Computed values

When AuIn2Sn2Sb [R3m] (+1.2% biaxial strain in the (0001) plane) is calculated with rev-vdW-DF2, the cell volume per atom is 29.4 Å^3/atom.
When Zr2CoCu [Pm] (+1.5% uniaxial strain along [001]) is calculated with GGA-PBEsol, the cell volume per atom is 16.4 Å^3/atom.
We ran rev-vdW-DF2 on ordered MoS0.5Te1.5 [P3m1, #156] ((0001) in-plane biaxial strain of +1%) and found that its cell volume per atom is 23.6 Å^3/atom.
When SnGe6Pb [Pm, #6] ((100) in-plane biaxial strain of +1%) is calculated with GGA-PBE, the cell volume per atom is 28.2 Å^3/atom.
When AgCu3Ru2S6 [C2/m, #12] is calculated with rev-vdW-DF2, the cell volume per atom is 19.4 Å^3/atom.
We ran PBE+D3(BJ) on ordered AlP0.5Sb0.5 [R3m, #160] (at 2 GPa) and found that its cell volume per atom is 23.7 Å^3/atom.
We ran GGA-PBEsol on ordered Zr0.5Ti0.5Se2 [P-4m2, #115] (at 1 GPa) and found that its cell volume per atom is 21.7 Å^3/atom. In experiments on Zr0.5Ti0.5Se2 (P2/m) at ambient pressure, the volume is 23.13 Å³/atom (diffraction).
When ordered In0.75Ga0.25N [Pm, #6] is calculated with DFT-LDA, the cell volume per atom is 14.2 Å^3/atom.
We ran WC on ordered In0.5Al0.5N [R-3m, #166] and found that its cell volume per atom is 10.5 Å^3/atom.
When ordered Al0.75In0.25As [P-43m, #215] is calculated with PET-MAD-S 1.6 (machine-learned potential), the cell volume per atom is 24.2 Å^3/atom.
We ran GFN1-xTB (tight binding) on wurtzite indium arsenide and found that its cell volume per atom is 28.1 Å^3/atom. Experiment gives InAs (F-43m) a volume of 27.79 Å³/atom (diffraction).
We ran GFN1-xTB (tight binding) on GaB5N4P2 [Cm, #8] (at 0.5 GPa) and found that its cell volume per atom is 12.2 Å^3/atom.
When PdPtSbI [P3m1, #156] is calculated with SevenNet-0 (machine-learned potential), the cell volume per atom is 22.9 Å^3/atom.
When PdNiGeSi [Pm, #6] (under uniaxial strain of +0.8% in the [100] direction) is calculated with MACE-MPA-0 (machine-learned potential), the cell volume per atom is 14.2 Å^3/atom.
When tetragonal hafnium oxide (at 4 GPa) is calculated with DFT-LDA, the cell volume per atom is 10.5 Å^3/atom. Experiment gives HfO2 (P21/c) at ambient pressure a volume of 11.53 Å³/atom (diffraction).
We ran GGA-PBE on Na4PNI2 [P3m1, #156] and found that its cell volume per atom is 26.9 Å^3/atom.